Calculated properties

r²SCAN predicts that La<sub>3</sub>Se<sub>4</sub> in I-43d has a formation enthalpy of -2.3 eV/atom. In experiments on La3Se4 (I-43d), the formation enthalpy is -1340 kJ/mol (298 K).
GGA-PBEsol gives tetragonal CaPtH2 in P4/mmm, tetragonal a formation enthalpy of -0.7 eV/atom.
r²SCAN predicts that K2BiH in Cmcm has a formation enthalpy of -0.4 eV/atom.
r2SCAN+D4 predicts that NbOBr3 in Imm2 has a formation enthalpy of -1.6 eV/atom. In experiments on NbOBr3 (phase not stated), the formation enthalpy is -178.6 kcal/mol (298 K).